Computed values

compound  space group  system  functional  remark  result  expt.
ReOsSi2P  Pbcn  -  r²SCAN  -  magnetization M 0.00 μ_B/atom  -
lutetium copper selenide LuCuSe₂  C2/m  (100) facet  r²SCAN  -  ionization energy 5.13 eV  -
2H beta-GaSe  -  -  the study of doping limits (r2SCAN+rVV10, against HSE06's band edges)  -  E_pin(p-type) − E_VBM -0.91 eV  -
silver vanadium fluoride AgVF₆  C2/m  -  r²SCAN  -  electronic dielectric permittivity ε_el (r2SCAN meta-GGA) 4.20  -
NaGdIn₁₁Al₃F₂₄  Cmmm  -  r²SCAN  -  volume 18.2 Å³ per atom  -
MnAl intermetallic  Pmma  -  r²SCAN  -  lowest E_f (antisite pair) 0.86 eV  -
Ba2SrCaZr2Nb2O12  R-3  -  r²SCAN  -  volume 14.4 Å³ per atom  -
Si₁₅O₈N₁₄  Cmc2₁  -  r²SCAN  -  formation energy from the elements -1.82 eV/atom  -
BaLa₂Ni₆B₆C₃  I4/mmm  -  r²SCAN  -  magnetization M 0.00 μ_B/atom  -
SbSiTe₃  R3̄  -  HSE06 with spin-orbit coupling  -  computed E_g 0.66 eV  band gap = 0.6 eV (powder, optical absorption edge)
Zr₂O₃Te  Pcca  ion: O, by: vacancy, directions: 1  r2SCAN+rVV10 (on a learned potential's structures, which DFT didn't relax again where its forces were small, with any size correction from that potential's own relaxations)  here with no correction for the supercell's size  O vacancy migration barrier along the lowest-energy path 0.19 eV  -
palladium tin germanide Pd₃Sn₂Ge  Pnma  (001) facet, slab: large  RPBE  -  H adsorption energy (RPBE) 0.24 eV; RPBE E_ad(CO) -0.70 eV; ΔE(*H) − ΔE(*CO) (GGA-RPBE) 0.94 eV  -
niobium vanadium oxide Nb₅VO₁₅  P1̄  -  r²SCAN  -  formation energy from the elements -2.80 eV/atom  -
ZrCoGa₂Al₃ intermetallic  Cmmm  (112) facet, non-spin-polarized  r²SCAN  -  surface energy σ 1.49 J m-2  -
Sr3Fe2TiO8  P4/mmm  -  r2SCAN+U  -  magnetization M 0.00 μ_B/atom  -
zinc fluoride ZnF₂  Pnma  -  r²SCAN  -  modulus of elasticity in shear 23 GPa; E-modulus 56 GPa  ZnF2 (P42/mnm): shear modulus = 39.4 GPa
SrAc2O4  I-42d  -  HSE06  -  computed E_g 5.41 eV  -
barium strontium beryllium fluoride BaSr₃Be₄F₁₆  P1  -  r²SCAN  -  compression modulus 63 GPa  -
Ni₂Cu₇Be₈Pb intermetallic  P4/nmm  -  r²SCAN  -  modulus of elasticity in shear 47 GPa; E-modulus 121 GPa  -
Sc5Te4Se4  P-1  -  r2SCAN+rVV10  -  E_surf for the lowest-energy termination of the most easily formed face 0.13 J m-2; work function of the most stable termination of the lowest-energy surface 6.46 eV  -
Ga₂SeO₆  P4₂/mnm  -  derived from HSE06, and from the study of doping limits (r2SCAN, against HSE06's band edges)  -  doping-limit window width 2.07 eV  -
Bi₄Si₃Se₁₂  I4̄3d  -  HSE06  -  computed minimum direct band gap 1.91 eV; computed band gap with SOC 1.25 eV  -
Lu₃Zr₄Pd₄ intermetallic  I4/mmm  (001) facet  r²SCAN  -  surface energy σ 1.09 J m-2  -
PdGe₁₁O₂₄  C2  gap: own, wavelength: 589, thickness: 500  r2SCAN with independent particles and r2SCANh's gap, at 589 nm  -  refractive index n at 589 nm (below the direct band gap) 2.13; birefringence Δn at 589 nm for a photon energy below the direct gap 0.061  -